Relaxed structures from a DFT study of Bi on Y's site in YOF (R-3m)

They can include metastable forms and reference structures, such as a clean host or a free molecule. Learned potentials proposed many of the starting structures, and made any amorphous part.

A periodic cell (BiF22O22Y21, charge +2), relaxed in r2SCAN with forces of up to 0.20 eV/Å left:
66
Lattice="7.5924 -6.5752 0 -7.5924 -2.1917 6.2998 -1.8981 -7.6711 -6.2998" pbc="T T T"
F -0.018 -8.778 -5.612
Y 3.762 -13.131 -4.664
Y -1.895 -9.883 -4.644
Y 1.876 -9.869 -4.537
O 1.955 -14.194 -3.954
O 3.779 -11.031 -3.961
O -1.913 -7.658 -4.006
O 1.838 -7.635 -3.964
O -0.056 -10.939 -3.934
O -0.008 -13.173 -2.28
O -5.719 -9.873 -2.304
O 1.93 -9.863 -2.29
O 5.698 -9.815 -2.33
O -1.885 -9.703 -2.201
O -3.66 -6.656 -2.189
O -0.137 -6.668 -2.2
Bi -1.902 -7.672 -1.846
Y 5.7 -7.636 -1.773
Y -3.867 -10.991 -1.684
Y 0.072 -10.991 -1.682
Y 3.835 -10.898 -1.699
Y -5.734 -7.719 -1.703
Y 1.947 -7.702 -1.687
Y -0.009 -4.328 -1.714
F 1.836 -5.506 -0.756
F 1.964 -12.073 -0.745
F -5.708 -12.046 -0.678
F -1.919 -11.979 -0.743
F -7.592 -8.78 -0.676
F -3.886 -8.842 -0.656
F 3.807 -8.77 -0.685
F -1.885 -5.353 -0.673
F -0.006 -2.199 -0.689
F 0.113 -8.834 -0.635
F -1.896 -7.653 0.414
F -1.899 -14.22 0.648
F 0.02 -11.064 0.7
F -5.721 -7.657 0.678
F 5.704 -7.669 0.668
F 1.97 -7.627 0.724
F -3.783 -4.351 0.723
F 0.035 -4.361 0.695
F 3.73 -4.376 0.682
F -3.83 -11.017 0.755
Y -7.58 -8.756 1.645
Y -1.899 -12.06 1.728
Y -3.821 -8.783 1.731
Y 0.026 -8.772 1.723
Y -5.682 -5.489 1.742
Y -1.902 -5.453 1.736
Y 3.809 -8.754 1.752
Y 1.889 -5.478 1.756
O -1.89 -9.823 2.23
O 1.897 -9.861 2.273
O -7.589 -6.651 2.345
O -3.769 -6.603 2.258
O -0.034 -6.581 2.258
O -1.834 -3.258 2.349
O -3.796 -8.781 4.005
O 0 -8.754 4.008
O -5.696 -5.474 3.992
O -1.928 -5.479 4.008
Y -3.818 -6.583 4.545
Y -0.028 -6.565 4.54
Y -5.708 -3.292 4.543
F -1.924 -7.654 5.624

A periodic cell (BiF22O22Y21), relaxed in r2SCAN with forces of up to 0.23 eV/Å left:
66
Lattice="7.5924 -6.5752 0 -7.5924 -2.1917 6.2998 -1.8981 -7.6711 -6.2998" pbc="T T T"
F 0.001 -8.77 -5.631
Y 3.767 -13.135 -4.61
Y -1.897 -9.902 -4.604
Y 1.902 -9.858 -4.58
O -1.897 -7.674 -4.051
O 0.01 -10.96 -4.018
O 3.798 -10.967 -4.024
O 1.902 -7.669 -4.026
O 0.006 -13.154 -2.296
O -5.708 -9.869 -2.32
O -1.897 -9.912 -2.326
O 1.913 -9.862 -2.319
O 5.693 -9.853 -2.314
O -3.831 -6.554 -2.324
O 0.04 -6.555 -2.326
Bi -1.897 -7.675 -1.804
Y 5.693 -7.669 -1.753
Y -3.816 -10.972 -1.744
Y 0.023 -10.969 -1.741
Y 3.799 -10.941 -1.746
Y -5.704 -7.681 -1.748
Y 1.916 -7.678 -1.743
Y -0.004 -4.366 -1.746
F -5.698 -12.053 -0.702
F -1.901 -12.057 -0.707
F 1.898 -12.049 -0.699
F -7.589 -8.77 -0.697
F 3.795 -8.769 -0.703
F 1.898 -5.475 -0.697
F -0.007 -2.19 -0.694
F -3.898 -8.827 -0.65
F 0.101 -8.825 -0.65
F -1.896 -5.365 -0.647
F -1.894 -14.246 0.665
F -3.791 -10.985 0.682
F -0.012 -10.983 0.682
F 1.918 -7.651 0.685
F 5.689 -7.677 0.67
F -5.715 -7.649 0.68
F -3.826 -4.372 0.686
F 0.025 -4.374 0.685
F 3.798 -4.381 0.667
F -1.903 -7.665 0.811
Y -1.9 -12.055 1.718
Y -3.789 -8.763 1.725
Y -0.007 -8.76 1.726
Y 3.791 -8.769 1.72
Y -7.56 -8.747 1.693
Y -5.706 -5.467 1.725
Y -1.909 -5.488 1.728
Y 1.9 -5.483 1.726
O -1.9 -9.873 2.284
O 1.884 -9.857 2.281
O -7.598 -6.578 2.284
O -3.822 -6.565 2.29
O 0.012 -6.56 2.29
O 3.8 -6.573 2.279
O -1.902 -3.293 2.278
O -3.793 -8.765 4.001
O -0.006 -8.76 4.003
O -5.707 -5.468 4.003
O -1.909 -5.486 4.001
Y -3.812 -6.573 4.549
Y -5.702 -3.283 4.546
Y -0.004 -6.569 4.552
F -1.902 -7.67 5.607

A periodic cell (BiF22O22Y21, charge +1, atomic moments summing to 0.9 μB), relaxed in r2SCAN with forces of up to 0.23 eV/Å left:
66
Lattice="7.5924 -6.5752 0 -7.5924 -2.1917 6.2998 -1.8981 -7.6711 -6.2998" pbc="T T T"
F -0.008 -8.778 -5.62
Y 3.77 -13.136 -4.638
Y -1.897 -9.892 -4.625
Y 1.893 -9.862 -4.554
O 3.787 -11.003 -3.987
O -0.023 -10.947 -3.97
O -1.903 -7.666 -4.037
O 1.872 -7.647 -3.994
O 0.006 -13.16 -2.278
O -5.712 -9.87 -2.308
O 1.922 -9.859 -2.298
O -1.893 -9.808 -2.273
O 5.693 -9.841 -2.311
O -3.742 -6.609 -2.266
O -0.048 -6.614 -2.272
Bi -1.896 -7.676 -1.848
Y 5.695 -7.655 -1.755
Y -3.841 -10.981 -1.711
Y 0.05 -10.977 -1.705
Y 3.818 -10.922 -1.715
Y -5.717 -7.701 -1.718
Y 1.933 -7.691 -1.711
Y -0.011 -4.349 -1.723
F 1.936 -12.054 -0.719
F -5.702 -12.044 -0.685
F -1.911 -12.016 -0.724
F -7.587 -8.776 -0.683
F 3.799 -8.773 -0.686
F 1.867 -5.489 -0.723
F -1.892 -5.374 -0.653
F -0.011 -2.195 -0.688
F -3.885 -8.834 -0.647
F 0.096 -8.824 -0.636
F -1.894 -14.232 0.659
F -3.806 -11.004 0.725
F 0.001 -11.027 0.693
F -1.903 -7.66 0.698
F 5.695 -7.674 0.672
F -5.716 -7.647 0.677
F 1.943 -7.636 0.705
F -3.804 -4.368 0.712
F 0.031 -4.37 0.692
F 3.763 -4.375 0.679
Y -1.899 -12.058 1.731
Y -7.57 -8.754 1.667
Y -3.793 -8.767 1.732
Y -0.001 -8.758 1.729
Y 3.798 -8.764 1.739
Y -5.699 -5.476 1.739
Y -1.907 -5.483 1.737
Y 1.898 -5.478 1.747
O -1.893 -9.86 2.273
O 1.887 -9.854 2.281
O -7.594 -6.618 2.322
O -3.809 -6.58 2.292
O -0.001 -6.564 2.289
O 3.829 -6.548 2.316
O -1.867 -3.277 2.316
O -3.794 -8.773 4.011
O -0.008 -8.754 4.014
O -5.708 -5.467 4.006
O -1.919 -5.484 4.012
Y -5.708 -3.285 4.547
Y -3.818 -6.575 4.556
Y -0.014 -6.562 4.553
F -1.915 -7.66 5.623

A periodic cell (BiF44O44Y43, charge +2), relaxed in r2SCAN:
132
Lattice="-1.8981 -1.0959 12.5995 -11.3886 2.1917 -6.2998 3.7962 -10.9587 -6.2998" pbc="T T T"
O -7.591 -8.767 -10.301
O -7.593 -4.348 -8.603
O -5.827 -7.751 -8.503
Bi -7.592 -8.769 -8.141
Y -3.733 -8.816 -7.989
Y -5.709 -5.408 -7.993
F -1.887 -9.874 -6.981
F -3.851 -6.612 -7.049
F -7.592 -6.469 -6.977
F -9.483 -3.266 -6.988
F -7.587 -8.76 -5.881
F -3.757 -8.759 -5.602
F 0.009 -8.774 -5.624
F -5.67 -5.462 -5.608
F -1.921 -5.507 -5.635
F -9.508 -5.447 -5.605
F -7.624 -2.159 -5.584
F -9.506 1.106 -5.619
Y 1.872 -9.842 -4.665
Y -5.663 -9.875 -4.579
Y -3.792 -6.577 -4.571
Y -0.005 -6.577 -4.565
Y -7.582 -6.543 -4.577
Y -5.687 -3.28 -4.55
Y -7.591 0 -4.552
Y -1.888 -9.862 -4.546
Y -9.489 -3.283 -4.541
O -5.718 -7.688 -4.051
O -1.882 -7.674 -4.001
O 1.897 -7.726 -3.969
O -7.589 -4.376 -4.006
O -3.793 -4.39 -4.003
O -5.694 -1.094 -4.002
O -9.546 -1.068 -3.949
O -5.689 -9.859 -2.305
O -1.9 -9.874 -2.279
O -7.577 -6.572 -2.3
O -3.797 -6.588 -2.31
O 0.012 -6.566 -2.288
O -9.466 -3.29 -2.27
O -5.682 -3.293 -2.281
O -1.893 -3.289 -2.296
O -7.56 -0.022 -2.291
O -3.784 0.001 -2.292
O 2.034 -9.935 -2.204
O -11.382 0.151 -2.2
Y -9.472 -7.667 -1.772
Y -5.683 -7.67 -1.759
Y -0.006 -4.382 -1.756
Y -1.897 -1.102 -1.76
Y -1.893 -7.67 -1.734
Y 1.912 -7.593 -1.696
Y -7.572 -4.398 -1.723
Y -3.787 -4.391 -1.731
Y -9.415 -1.126 -1.682
Y -5.657 -1.113 -1.725
F -7.586 -8.768 -0.695
F -3.792 -8.763 -0.681
F 0.059 -8.791 -0.744
F -9.484 -5.494 -0.68
F -5.671 -5.482 -0.672
F -1.9 -5.484 -0.685
F -7.563 -2.197 -0.662
F -3.775 -2.194 -0.673
F 0.005 -2.191 -0.688
F -9.396 1.045 -0.671
F -0.018 -10.945 0.691
F -9.483 -7.69 0.676
F -5.698 -7.677 0.675
F -1.868 -7.678 0.679
F -7.59 -4.422 0.713
F -3.764 -4.368 0.723
F 0.003 -4.379 0.677
F -9.482 -1.124 0.693
F -5.647 -1.086 0.72
F -1.88 -1.088 0.683
Y -7.556 -8.749 1.637
Y 0.003 -2.23 1.64
Y -3.789 -8.767 1.736
Y 0.008 -8.764 1.724
Y -9.485 -5.477 1.737
Y -5.683 -5.48 1.744
Y -1.891 -5.488 1.745
Y -11.389 -2.191 1.72
Y -7.583 -2.199 1.747
Y -3.789 -2.195 1.746
O 1.94 -9.877 2.245
O -11.385 0.041 2.241
O -1.896 -9.857 2.285
O -5.743 -9.829 2.344
O -7.585 -6.638 2.341
O -3.795 -6.585 2.292
O 0.004 -6.564 2.305
O -9.492 -3.289 2.288
O -5.688 -3.293 2.294
O -1.837 -3.265 2.346
O -7.583 -0.001 2.289
O -3.736 0.034 2.346
O -3.788 -8.783 4.013
O 0.025 -8.773 3.985
O -5.703 -5.474 4.019
O -1.911 -5.487 4.019
O -11.398 -2.168 3.98
O -7.598 -2.185 4.013
O -3.822 -2.206 4.007
Y -1.884 -9.859 4.547
Y -11.383 0.013 4.526
Y -3.801 -6.592 4.567
Y 0.007 -6.581 4.567
Y -9.5 -3.25 4.561
Y -5.718 -3.292 4.573
Y -1.964 -3.321 4.609
Y -7.604 0.008 4.571
Y -3.849 -0.042 4.61
F 0.01 -10.955 5.61
F -1.882 -7.681 5.61
F -7.62 -4.373 5.622
F -3.804 -4.388 5.614
F 0.002 -4.335 5.559
F -9.507 -1.083 5.618
F -5.705 -1.093 5.625
F -1.976 -1.145 5.62
F 0.011 -6.583 6.99
F -5.704 -3.293 6.983
F -1.9 -3.314 6.988
F -7.629 0.011 7.01
Y -3.807 -4.396 8.034
Y -5.704 -1.097 8.038
Y -1.92 -1.108 8.017
O -1.902 -5.492 8.575
O -3.799 -2.196 8.575
O -1.899 -1.096 10.294

A periodic cell (BiF44O44Y43), relaxed in r2SCAN:
132
Lattice="-1.8981 -1.0959 12.5995 -11.3886 2.1917 -6.2998 3.7962 -10.9587 -6.2998" pbc="T T T"
O -7.591 -8.769 -10.326
O -5.657 -7.654 -8.612
O -7.589 -4.375 -8.601
Bi -7.59 -8.769 -8.096
Y -3.779 -8.781 -8.026
Y -5.693 -5.463 -8.026
F -1.894 -9.868 -6.981
F -3.794 -6.578 -6.982
F -9.485 -3.29 -6.977
F -7.589 -6.468 -6.944
F -3.776 -8.755 -5.598
F -0.003 -8.767 -5.612
F -9.508 -5.474 -5.595
F -5.669 -5.473 -5.598
F -1.895 -5.479 -5.609
F -7.587 -2.197 -5.611
F -9.492 1.095 -5.609
F -7.591 -8.768 -5.479
Y -5.695 -9.863 -4.556
Y -1.904 -9.863 -4.557
Y 1.871 -9.849 -4.586
Y -7.588 -6.581 -4.556
Y -3.786 -6.574 -4.556
Y 0 -6.574 -4.559
Y -9.485 -3.298 -4.556
Y -5.687 -3.294 -4.559
Y -7.585 -0.007 -4.566
O -5.673 -7.664 -3.993
O -1.888 -7.672 -3.997
O 1.898 -7.671 -4.009
O -7.588 -4.385 -4.001
O -3.786 -4.381 -3.998
O -9.486 -1.102 -4.009
O -5.685 -1.101 -4.01
O -5.694 -9.864 -2.283
O -1.9 -9.868 -2.284
O 1.866 -9.846 -2.31
O -7.588 -6.58 -2.282
O -3.784 -6.574 -2.279
O 0.006 -6.575 -2.282
O -9.484 -3.293 -2.283
O -5.689 -3.291 -2.285
O -1.892 -3.288 -2.283
O -11.386 -0.042 -2.311
O -7.577 -0.011 -2.303
O -3.792 -0.001 -2.286
Y -9.491 -7.669 -1.731
Y -5.684 -7.67 -1.734
Y -1.891 -7.674 -1.727
Y 1.902 -7.655 -1.725
Y -7.586 -4.391 -1.73
Y -3.789 -4.386 -1.728
Y 0.002 -4.387 -1.731
Y -9.471 -1.109 -1.726
Y -5.686 -1.101 -1.735
Y -1.894 -1.097 -1.734
F -7.587 -8.768 -0.68
F -3.792 -8.769 -0.679
F 0.003 -8.769 -0.68
F -9.49 -5.482 -0.68
F -5.689 -5.481 -0.679
F -1.892 -5.481 -0.675
F -7.586 -2.195 -0.684
F -3.789 -2.193 -0.68
F 0.003 -2.198 -0.679
F -9.393 1.039 -0.646
F -0.015 -10.946 0.703
F -9.49 -7.679 0.69
F -5.69 -7.671 0.688
F -1.898 -7.672 0.693
F -7.592 -4.384 0.686
F -3.796 -4.386 0.691
F 0.003 -4.39 0.69
F -9.493 -1.118 0.699
F -5.695 -1.098 0.687
F -1.891 -1.094 0.689
Y -7.563 -8.754 1.713
Y -3.792 -8.77 1.74
Y -0.002 -8.765 1.745
Y -9.489 -5.478 1.734
Y -5.693 -5.476 1.739
Y -1.901 -5.485 1.743
Y -11.388 -2.197 1.741
Y -7.596 -2.191 1.739
Y -3.799 -2.194 1.734
Y 0.002 -2.227 1.714
O -5.689 -9.867 2.289
O -1.903 -9.862 2.3
O 1.883 -9.855 2.31
O -7.589 -6.575 2.289
O -3.798 -6.579 2.297
O -0.004 -6.571 2.304
O -9.488 -3.291 2.295
O -5.698 -3.29 2.289
O -1.899 -3.292 2.291
O -11.387 -0.019 2.307
O -7.59 -0.002 2.297
O -3.798 -0.001 2.291
O -3.794 -8.771 4.015
O -0.005 -8.764 4.022
O -5.694 -5.477 4.013
O -1.905 -5.483 4.018
O -11.387 -2.2 4.019
O -7.591 -2.193 4.013
O -3.807 -2.2 3.997
Y -1.897 -9.863 4.567
Y -3.8 -6.58 4.572
Y -0.001 -6.574 4.574
Y -9.489 -3.287 4.567
Y -5.697 -3.289 4.566
Y -1.914 -3.299 4.575
Y -11.385 -0.006 4.568
Y -7.595 -0.001 4.569
Y -3.81 -0.011 4.575
F -0.003 -10.958 5.62
F -1.901 -7.672 5.622
F -7.591 -4.384 5.617
F -3.799 -4.386 5.618
F 0.001 -4.385 5.616
F -9.49 -1.099 5.619
F -5.695 -1.1 5.618
F -1.991 -1.152 5.654
F 0 -6.577 6.989
F -5.69 -3.291 6.987
F -1.893 -3.31 7.001
F -7.588 -0.003 6.987
Y -3.791 -4.383 8.042
Y -5.688 -1.097 8.039
Y -1.894 -1.095 8.044
O -1.898 -5.488 8.601
O -3.795 -2.194 8.598
O -1.895 -1.097 10.32

A periodic cell (BiF44O44Y43, charge +1, atomic moments summing to 0.9 μB), relaxed in r2SCAN:
132
Lattice="-1.8981 -1.0959 12.5995 -11.3886 2.1917 -6.2998 3.7962 -10.9587 -6.2998" pbc="T T T"
O -7.59 -8.771 -10.328
O -5.736 -7.704 -8.575
O -7.589 -4.368 -8.602
Bi -7.588 -8.773 -8.134
Y -3.755 -8.802 -8.008
Y -5.702 -5.44 -8.01
F -1.891 -9.873 -6.984
F -3.819 -6.596 -7.017
F -7.588 -6.482 -6.959
F -9.482 -3.287 -6.984
F -7.587 -8.767 -5.596
F -3.766 -8.759 -5.604
F 0.005 -8.774 -5.622
F -9.507 -5.466 -5.603
F -5.669 -5.472 -5.607
F -1.904 -5.494 -5.623
F -7.603 -2.181 -5.6
F -9.495 1.095 -5.616
Y -5.687 -9.865 -4.568
Y -1.895 -9.866 -4.555
Y 1.874 -9.85 -4.636
Y -7.584 -6.576 -4.566
Y -3.787 -6.576 -4.563
Y 0.001 -6.579 -4.565
Y -9.483 -3.294 -4.551
Y -5.688 -3.29 -4.557
Y -7.588 -0.006 -4.561
O -5.684 -7.672 -4.012
O -1.882 -7.677 -4
O 1.899 -7.703 -3.991
O -7.587 -4.385 -4.005
O -3.788 -4.386 -4.002
O -9.514 -1.089 -3.981
O -5.69 -1.099 -4.007
O -5.692 -9.863 -2.292
O -1.896 -9.873 -2.284
O 1.95 -9.892 -2.275
O -7.582 -6.582 -2.29
O -3.784 -6.58 -2.292
O 0.013 -6.576 -2.287
O -9.475 -3.293 -2.279
O -5.684 -3.295 -2.285
O -1.89 -3.289 -2.292
O -11.382 0.046 -2.273
O -7.569 -0.016 -2.297
O -3.787 -0.003 -2.292
Y -9.483 -7.669 -1.748
Y -5.68 -7.671 -1.744
Y -1.891 -7.674 -1.73
Y 1.912 -7.628 -1.711
Y -7.578 -4.397 -1.729
Y -3.785 -4.39 -1.731
Y 0 -4.388 -1.744
Y -9.438 -1.119 -1.704
Y -5.671 -1.11 -1.731
Y -1.892 -1.101 -1.749
F -7.586 -8.77 -0.685
F -3.79 -8.769 -0.681
F 0.033 -8.783 -0.714
F -9.485 -5.489 -0.681
F -5.68 -5.484 -0.677
F -1.892 -5.483 -0.679
F -7.575 -2.197 -0.675
F -3.782 -2.195 -0.679
F 0.005 -2.197 -0.685
F -9.4 1.043 -0.656
F -0.013 -10.947 0.692
F -9.486 -7.685 0.681
F -5.692 -7.677 0.682
F -1.883 -7.676 0.686
F -7.589 -4.406 0.699
F -3.779 -4.379 0.706
F 0.006 -4.386 0.682
F -9.486 -1.123 0.694
F -5.67 -1.094 0.702
F -1.886 -1.095 0.683
Y -7.561 -8.756 1.665
Y -3.79 -8.771 1.736
Y 0.003 -8.766 1.734
Y -9.485 -5.483 1.733
Y -5.686 -5.481 1.739
Y -1.895 -5.488 1.742
Y -11.386 -2.199 1.731
Y -7.587 -2.197 1.74
Y -3.791 -2.195 1.737
Y 0.005 -2.228 1.667
O -1.899 -9.863 2.291
O 1.902 -9.863 2.287
O -5.714 -9.85 2.314
O -7.584 -6.61 2.312
O -3.795 -6.584 2.295
O 0.001 -6.568 2.303
O -9.487 -3.296 2.291
O -5.689 -3.294 2.291
O -1.865 -3.281 2.316
O -11.384 -0.005 2.285
O -7.586 -0.003 2.292
O -3.766 0.014 2.315
O -3.792 -8.779 4.012
O 0.006 -8.769 4.005
O -5.699 -5.48 4.014
O -1.905 -5.486 4.016
O -11.39 -2.192 4.002
O -7.593 -2.191 4.011
O -3.81 -2.204 4.001
Y -11.384 -0.001 4.55
Y -1.891 -9.863 4.556
Y -3.798 -6.587 4.569
Y 0.004 -6.58 4.571
Y -9.493 -3.274 4.565
Y -5.705 -3.293 4.568
Y -1.939 -3.312 4.592
Y -7.598 0.002 4.567
Y -3.826 -0.031 4.59
F 0.004 -10.96 5.613
F -1.893 -7.678 5.614
F -7.603 -4.384 5.615
F -3.798 -4.388 5.612
F 0.004 -4.364 5.586
F -9.495 -1.095 5.617
F -5.695 -1.099 5.617
F -1.976 -1.15 5.64
F 0.008 -6.585 6.988
F -5.695 -3.293 6.982
F -1.893 -3.315 6.991
F -7.607 0.001 6.997
Y -3.796 -4.39 8.035
Y -5.693 -1.1 8.035
Y -1.894 -1.099 8.03
O -1.899 -5.494 8.587
O -3.794 -2.195 8.584
O -1.893 -1.097 10.307

A periodic cell (BiF22O22Y21, charge +2), relaxed in HSE06:
66
Lattice="7.5924 -6.5752 0 -7.5924 -2.1917 6.2998 -1.8981 -7.6711 -6.2998" pbc="T T T"
F -0.02 -8.779 -5.603
Y 3.759 -13.131 -4.666
Y -1.894 -9.885 -4.642
Y 1.877 -9.871 -4.524
O 3.784 -11.045 -3.95
O -1.914 -7.655 -4.014
O 1.83 -7.635 -3.953
O 1.963 -14.191 -3.937
O -0.054 -10.934 -3.917
O -0.009 -13.177 -2.281
O -5.73 -9.878 -2.315
O 1.943 -9.866 -2.297
O 5.699 -9.801 -2.343
O -1.884 -9.665 -2.181
O -3.628 -6.675 -2.163
O -0.168 -6.689 -2.176
Bi -1.902 -7.673 -1.877
Y 5.699 -7.631 -1.79
Y -3.876 -10.99 -1.687
Y 0.083 -10.989 -1.681
Y 3.846 -10.894 -1.703
Y -5.735 -7.729 -1.702
Y 1.949 -7.711 -1.689
Y -0.014 -4.323 -1.715
F 1.975 -12.079 -0.765
F -1.919 -11.965 -0.764
F 1.827 -5.512 -0.776
F -5.709 -12.045 -0.685
F -7.59 -8.784 -0.679
F 3.809 -8.771 -0.691
F -1.881 -5.299 -0.666
F -0.006 -2.198 -0.696
F -3.929 -8.872 -0.645
F 0.16 -8.865 -0.624
F -1.896 -7.65 0.341
F -1.9 -14.215 0.646
F 0.022 -11.085 0.709
F -5.736 -7.65 0.691
F 5.705 -7.666 0.673
F 1.982 -7.613 0.738
F 3.726 -4.379 0.687
F -3.793 -4.347 0.739
F 0.05 -4.349 0.71
F -3.833 -11.033 0.772
Y -7.579 -8.755 1.647
Y -1.899 -12.06 1.735
Y -3.828 -8.787 1.732
Y 0.03 -8.771 1.719
Y -1.901 -5.444 1.737
Y 3.809 -8.752 1.759
Y -5.684 -5.491 1.753
Y 1.891 -5.475 1.773
O -1.89 -9.813 2.226
O 1.893 -9.862 2.278
O -3.764 -6.608 2.257
O -0.039 -6.58 2.258
O -7.595 -6.66 2.362
O -1.83 -3.252 2.359
O -3.796 -8.782 3.995
O -0.002 -8.75 3.997
O -5.696 -5.474 3.984
O -1.933 -5.479 4
Y -3.818 -6.586 4.531
Y -0.031 -6.562 4.526
Y -5.712 -3.293 4.53
F -1.925 -7.653 5.619

A periodic cell (BiF22O22Y21, charge +1, net moment 1 μB), relaxed in HSE06 with forces of up to 0.29 eV/Å left:
66
Lattice="7.5924 -6.5752 0 -7.5924 -2.1917 6.2998 -1.8981 -7.6711 -6.2998" pbc="T T T"
F -0.013 -8.775 -5.612
Y 3.761 -13.132 -4.64
Y -1.897 -9.903 -4.626
Y 1.891 -9.86 -4.547
O 1.932 -14.216 -3.975
O 3.787 -11.006 -3.98
O -0.022 -10.946 -3.961
O -1.902 -7.666 -4.035
O 1.872 -7.647 -3.985
O 0.01 -13.159 -2.282
O -5.716 -9.872 -2.313
O 1.928 -9.863 -2.303
O -1.893 -9.784 -2.278
O 5.695 -9.837 -2.319
O -3.723 -6.62 -2.273
O -0.068 -6.626 -2.278
Bi -1.897 -7.675 -1.864
Y 5.697 -7.652 -1.763
Y -3.847 -10.979 -1.717
Y 0.053 -10.975 -1.71
Y 3.828 -10.921 -1.719
Y -5.715 -7.709 -1.723
Y 1.934 -7.695 -1.716
Y -0.014 -4.347 -1.727
F 1.944 -12.058 -0.731
F -5.704 -12.045 -0.69
F -1.911 -12.011 -0.733
F -7.588 -8.775 -0.688
F 3.802 -8.773 -0.691
F 1.861 -5.494 -0.734
F -1.891 -5.366 -0.656
F -0.012 -2.194 -0.693
F -3.89 -8.839 -0.648
F 0.105 -8.829 -0.639
F -1.894 -14.234 0.665
F -3.809 -11.006 0.732
F 0.004 -11.03 0.698
F -1.903 -7.66 0.706
F 5.697 -7.672 0.681
F -5.717 -7.645 0.682
F 1.945 -7.636 0.712
F -3.804 -4.365 0.719
F 0.032 -4.371 0.697
F 3.756 -4.374 0.683
Y -1.899 -12.057 1.738
Y -3.79 -8.762 1.738
Y -0.006 -8.755 1.734
Y 3.797 -8.764 1.749
Y -7.56 -8.75 1.667
Y -5.696 -5.477 1.749
Y -1.907 -5.486 1.742
Y 1.894 -5.478 1.755
O -1.894 -9.863 2.28
O 1.884 -9.854 2.287
O -7.594 -6.62 2.329
O -3.81 -6.577 2.299
O 0.001 -6.562 2.298
O -1.865 -3.276 2.324
O -3.795 -8.776 4.005
O -0.007 -8.753 4.007
O -5.711 -5.468 4.001
O -1.921 -5.481 4.006
Y -3.819 -6.577 4.546
Y -0.015 -6.561 4.544
Y -5.71 -3.286 4.539
F -1.915 -7.659 5.619

A periodic cell (BiF22O22Y21), relaxed in HSE06 with forces of up to 0.11 eV/Å left:
66
Lattice="7.5924 -6.5752 0 -7.5924 -2.1917 6.2998 -1.8981 -7.6711 -6.2998" pbc="T T T"
F -0.003 -8.769 -5.624
Y 3.769 -13.135 -4.602
Y -1.896 -9.903 -4.596
Y 1.902 -9.858 -4.573
O 0.012 -10.958 -4.011
O 3.797 -10.967 -4.018
O -1.898 -7.674 -4.036
O 1.902 -7.669 -4.02
O 0.007 -13.154 -2.302
O -5.707 -9.869 -2.326
O -1.898 -9.9 -2.332
O 1.913 -9.862 -2.324
O 5.692 -9.852 -2.32
O -3.822 -6.562 -2.33
O 0.03 -6.562 -2.332
Y -3.813 -10.972 -1.752
Y 3.801 -10.944 -1.754
Y -5.703 -7.68 -1.755
Bi -1.896 -7.674 -1.842
Y 1.914 -7.676 -1.75
Y 5.694 -7.668 -1.759
Y -0.006 -4.369 -1.753
Y 0.02 -10.969 -1.749
F -5.699 -12.051 -0.707
F -1.9 -12.057 -0.711
F 1.9 -12.048 -0.707
F -7.587 -8.769 -0.702
F -3.899 -8.828 -0.655
F 0.103 -8.826 -0.655
F 3.795 -8.768 -0.707
F 1.896 -5.475 -0.704
F -1.897 -5.364 -0.651
F -0.008 -2.191 -0.7
F -1.893 -14.252 0.672
F -3.79 -10.986 0.688
F -0.012 -10.985 0.688
F 1.918 -7.65 0.69
F 5.692 -7.675 0.677
F -5.717 -7.649 0.685
F -3.827 -4.372 0.691
F 0.026 -4.374 0.691
F 3.797 -4.381 0.673
F -1.903 -7.666 0.82
Y -1.9 -12.057 1.725
Y -3.788 -8.763 1.733
Y -0.008 -8.759 1.734
Y 3.79 -8.769 1.727
Y -7.561 -8.748 1.702
Y -5.705 -5.469 1.732
Y -1.908 -5.487 1.736
Y 1.899 -5.481 1.734
O -1.899 -9.875 2.291
O 1.883 -9.856 2.287
O -7.598 -6.578 2.292
O -3.823 -6.565 2.297
O 0.013 -6.56 2.297
O 3.801 -6.573 2.285
O -1.902 -3.291 2.283
O -3.794 -8.766 3.995
O -0.006 -8.76 3.998
O -5.709 -5.468 3.996
O -1.91 -5.486 3.995
Y -3.812 -6.573 4.543
Y -0.004 -6.567 4.545
Y -5.701 -3.282 4.541
F -1.903 -7.669 5.603

A periodic cell (BiF22O22Y21, charge +2), relaxed in DD-RSH-CAM with forces of up to 0.11 eV/Å left:
66
Lattice="7.5924 -6.5752 0 -7.5924 -2.1917 6.2998 -1.8981 -7.6711 -6.2998" pbc="T T T"
F -0.022 -8.783 -5.599
Y 3.756 -13.132 -4.68
Y -1.889 -9.89 -4.651
Y 1.88 -9.874 -4.519
O -1.914 -7.652 -4.017
O 1.824 -7.634 -3.95
O 1.973 -14.186 -3.93
O 3.791 -11.06 -3.948
O -0.052 -10.932 -3.908
O 5.697 -9.787 -2.354
O -0.013 -13.184 -2.283
O 1.951 -9.867 -2.304
O -1.884 -9.637 -2.164
O -0.189 -6.703 -2.155
O -3.607 -6.688 -2.135
Bi -1.902 -7.67 -1.896
Y 5.7 -7.627 -1.796
Y -3.882 -10.988 -1.683
Y 0.088 -10.988 -1.678
Y 3.85 -10.891 -1.702
Y -5.735 -7.734 -1.7
Y 1.947 -7.716 -1.685
Y -0.018 -4.32 -1.713
F 1.975 -12.079 -0.783
F -1.924 -11.953 -0.779
F 1.819 -5.515 -0.798
F -5.701 -12.042 -0.688
F -7.579 -8.787 -0.673
F 3.802 -8.775 -0.694
F -0.002 -2.205 -0.695
F -3.986 -8.908 -0.615
F 0.217 -8.902 -0.592
F -1.878 -5.229 -0.641
F -1.894 -7.647 0.247
F -1.897 -14.21 0.637
F 0.021 -11.112 0.712
F 5.706 -7.668 0.672
F -5.748 -7.639 0.695
F 1.995 -7.6 0.749
F 3.72 -4.382 0.687
F 0.066 -4.341 0.718
F -3.832 -11.049 0.791
F -3.804 -4.342 0.75
Y -7.575 -8.752 1.637
Y -1.898 -12.063 1.738
Y -3.841 -8.793 1.737
Y 0.036 -8.771 1.723
Y -1.906 -5.429 1.74
Y 3.808 -8.751 1.76
Y -5.688 -5.493 1.754
Y 1.892 -5.474 1.779
O -1.889 -9.799 2.213
O -3.761 -6.613 2.248
O -0.049 -6.579 2.25
O 1.883 -9.862 2.278
O -7.599 -6.671 2.372
O -1.825 -3.245 2.362
O -3.798 -8.788 3.997
O 0.001 -8.749 4.001
O -5.691 -5.473 3.979
O -1.935 -5.476 3.999
O -3.838 -2.21 3.975
Y -3.815 -6.59 4.522
Y -0.036 -6.563 4.52
Y -5.71 -3.293 4.529
F -1.928 -7.652 5.621
